Computed values

According to r²SCAN, GeSb2S4 in I-4m2 has a volume of 23.1 Å³/atom.

According to PET-OMAD-S (machine-learned potential), Zr3Al3C5 in P63/mmc has a volume of 12.0 Å³/atom.

At the r²SCAN level, γ-ZrH shows a volume of 13.1 Å³/atom. Measurements on ZrH (P42/mmc) find a volume of 13.01 Å³/atom (diffraction).

According to PBEsol+D3(BJ), MgO in Fm-3m, no. 225 (+3% strain applied along the [111] axis) has a volume of 9.5 Å³/atom. As measured, unstrained MgO (Fm-3m) has a volume of 9.34 Å³/atom (300 K, diffraction).

At the MACE-MPA-0 (machine-learned potential) level, SnRuAs2 in R3m (at 0.5 GPa) shows a volume of 23.3 Å³/atom.

According to PBE+D3(BJ), Hf2SSe2Te in Cm (+1.2% uniaxial strain along [001]) has a volume of 25.2 Å³/atom.

According to SevenNet-0 (machine-learned potential), HgInAl in F-43m, no. 216 has a volume of 25.6 Å³/atom.

According to LDA, ordered ZnGa0.5Al1.5O4 in Cm, no. 8 ((010) in-plane biaxial strain of -3%) has a volume of 9.5 Å³/atom.

According to PET-OMat-S (machine-learned potential), Pd4Au3Ag2Sn3 in P-3m1, no. 164 has a volume of 18.1 Å³/atom.

At the CHGNet 0.3.0 (machine-learned potential) level, cubic KNbO3 ((001) in-plane biaxial strain of +0.75%) shows a volume of 13.5 Å³/atom. Measurements on unstrained KNbO3 (P4mm) find a volume of 12.98 Å³/atom (diffraction).

According to MACE-MPA-0 (machine-learned potential), Ba3HfSn2O9 in P4/mmm, no. 123 has a volume of 14.7 Å³/atom.

According to GGA-PBEsol, BaPbZr2O6 in P4/mmm, no. 123 has a volume of 14.5 Å³/atom.

According to GGA-PBE, K2PdF4 in I4/mmm (-3% biaxial strain in the (001) plane) has a volume of 17.3 Å³/atom.

At the PET-OMAD-S (machine-learned potential) level, ordered Hf0.5Zr0.5SiO4 in I-4m2, no. 119 ((001) in-plane biaxial strain of -4.5%) shows a volume of 10.2 Å³/atom.

At the LDA level, MgZn3O4 in P3m1 shows a volume of 11.5 Å³/atom.

According to GGA-PBEsol, Hf2WMo2C5 in R-3m, no. 166 has a volume of 10.9 Å³/atom.

At the GGA-PBE level, L12 PtFe3 in Pm-3m shows a volume of 13.0 Å³/atom. Experiment gives PtFe3 (Pm-3m) a volume of 12.97 Å³/atom (diffraction).

According to GGA-PBE, BaSrBi6 in P4/mmm (-1% uniaxial strain along [100]) has a volume of 34.4 Å³/atom.

At the GGA-PBE level, YGaAl2N4 in P-42m shows a volume of 12.8 Å³/atom.

At the PBE+D3(BJ) level, InGa3Se3S in P3m1 (+1.5% uniaxial strain along [0001]) shows a volume of 25.3 Å³/atom.

At the r²SCAN level, LiVO2 in R-3m, no. 166 (-3% strain applied along the [0001] axis) shows a volume of 8.2 Å³/atom.

According to MACE-MPA-0 (machine-learned potential), InSc2N3 in P-3m1 has a volume of 12.0 Å³/atom.

At the GGA-PBEsol level, VWO5 in Pmn21 shows a volume of 12.5 Å³/atom.

According to PW91, Rb2Au2Ti2PN3 in Fmm2, no. 42 has a volume of 24.6 Å³/atom.

At the r²SCAN level, Hg3Zn2CdS3Se3 in P31m, no. 157 shows a volume of 25.3 Å³/atom.

According to LDA, GeSi2O6 in C2, no. 5 has a volume of 11.8 Å³/atom.

According to SevenNet-0 (machine-learned potential), Mn2CoO3 in P-3m1, no. 164 has a volume of 11.1 Å³/atom.

According to PBE+D3(BJ), VSn3S4Se4 in P-3m1, no. 164 (-3% strain applied along the [1-100] axis) has a volume of 22.2 Å³/atom.

At the PET-MAD-S 1.6 (machine-learned potential) level, H2ZrTeO6 in R-3, no. 148 shows a volume of 9.2 Å³/atom.

According to r²SCAN, zinc-blende Si0.5Ge0.5 in F-43m, no. 216 (+2% strain applied along the [111] axis) has a volume of 21.6 Å³/atom.

At the GGA-PBEsol level, InGaNSb in P3m1, no. 156 ((0001) in-plane biaxial strain of +0.5%) shows a volume of 21.6 Å³/atom.

At the GGA-PBEsol level, NiPb3P4 in I-42m, no. 121 shows a volume of 24.9 Å³/atom.